1. CN (Pnnm), -0.5% biaxial strain parallel to (010): r2SCAN lattice constant a 3.918 Å, lattice constant b 5.310 Å, lattice constant c 2.355 Å, density 3.528 g/cm³, mean distance to the nearest neighbour 1.423 Å, shortest distance from N to its first shell of neighbours 1.423 Å [experiment: CN (Pnnm): a = 3.935 Å (single crystal, synchrotron single-crystal XRD, on the paper's own axes)]
2. YAgSe$_{2}$ (P2$_{1}$2$_{1}$2$_{1}$): LDA (remark: doubtful: it includes the strain energy of another functional's geometry) formation energy -1.18 eV/atom
3. Cu$_{2}$ZnBr$_{4}$ (P$\bar{4}$2m), under 4.5 GPa: PET-OMAD-S (machine-learned potential) lowest optical phonon at the zone centre (negative if imaginary) 35.17 cm⁻¹
4. RbLiMgSe$_{2}$ (I$\bar{4}$m2): TASK hole mass (harmonic mean over directions) 1.236 m_e
5. SnPbSi (Imm2): PBEsol volume 31.0 Å³/atom
6. CsRbSn$_{2}$O$_{3}$ (R$\bar{3}$m), (10$\bar{1}$0) biaxial strain, ε$_{∥}$ = -2.4%, ε$_{⊥}$ = 0: PBEsol lowest optical phonon at the zone centre (negative if imaginary) 42.46 cm⁻¹
7. Ni2In3 (P-3m1), +1% biaxial strain in the (11-20) plane: r2SCAN strain normal to the (11-20) plane -0.846 %
8. TiIrCoGe (I$\bar{4}$m2), uniaxial strain ε = -1% along [001]: r2SCAN lowest optical phonon at the zone centre (negative if imaginary) 117.7 cm⁻¹
9. AuGaS$_{2}$ (I$\bar{4}$2d): r2SCAN hole mass (harmonic mean over directions) 0.204 m_e
10. α-Ti, +1.2% biaxial strain parallel to (10$\bar{1}$0): GFN1-xTB (tight binding) volume 18.5 Å³/atom [experiment: unstrained Ti (P63/mmc): volume 17.66 Å³/atom (diffraction)]
11. KTlLi$_{3}$I$_{5}$ (Cm): revPBE0 (remark: doubtful: it includes the strain energy of another functional's geometry) energy of mixing from K2Li3I5 and Tl2Li3I5 in the C2/m structure -0.088 meV/atom
12. HgTe (F-43m), -1.2% biaxial strain in the (001) plane: r2SCAN density 7.717 g/cm³, mean distance to the nearest neighbour 2.842 Å, shortest distance from Te to its first shell of neighbours 2.842 Å, longest distance from Te to its first shell of neighbours 2.842 Å, strain normal to the (001) plane 1.655 % [experiment: unstrained HgTe (zincblende, F-43m): density 8.12 g/cm³ (300 K)]
13. antiperovskite Fe$_{3}$ZnC: WC magnetic moment 0.91 μB/atom
14. ZrRhNiGa (F-43m): LDA density of states within about 0.2 eV of the Fermi level 0.744 states/eV per atom, mean Fermi velocity 3.465 10⁵ m/s
15. Mg3Zn2HgS6 (P3m1): PBEsol elastic constant C13 45.40 GPa, elastic constant C33 107.4 GPa, elastic constant C44 16.84 GPa, Poisson's ratio (Hill average) 0.355, longitudinal speed of sound in a polycrystal 4.880 km/s, transverse speed of sound in a polycrystal 2.311 km/s
16. NbIr3 (Pm-3m), +2% uniaxial strain along [110]: HSE06 computed band gap 0.00 eV
17. ScCu$_{2}$In (Fm$\bar{3}$m), in the unit cell of GdCu$_{2}$In: PET-OMat-S (machine-learned potential) lowest optical phonon at the zone centre (negative if imaginary) 78.79 cm⁻¹
18. Sr3Ga4 (Immm): PBEsol lowest optical phonon at the zone centre (negative if imaginary) 55.96 cm⁻¹
19. RuMo$_{5}$Al$_{2}$ (P$\bar{4}$m2): r2SCAN resistivity from phonons at 300 K (in the basal plane) 20.48 μΩ cm, resistivity from phonons at 300 K (along c) 19.07 μΩ cm, electron-phonon coupling constant λ 0.401, electrons' mean free path at 300 K 6.118 nm
20. CuO (P4$_{2}$/mmc): PET-OMAD-S (machine-learned potential) (remark: without LO-TO splitting) highest zone-center phonon 528 cm-1 [experiment: CuO (monoclinic tenorite, C2/c): highest zone-centre phonon 633.5 cm⁻¹ (powder, in situ Raman)]
21. InGa$_{2}$AlAs$_{4}$ (Amm2): r2SCAN volume 24.2 Å³/atom
22. MgYIr2Ga2 (P-3m1), +1% biaxial strain in the (0001) plane: MACE-MPA-0 (machine-learned potential) (remark: without LO-TO splitting) highest zone-center phonon 265 cm-1
23. Pb$_{6}$S$_{3}$SeTe$_{2}$ (C2/m): HSE06 computed band gap 0.90 eV
24. CsBr$_{3}$ (R$\bar{3}$m): HSE06 volume 40.2 Å³/atom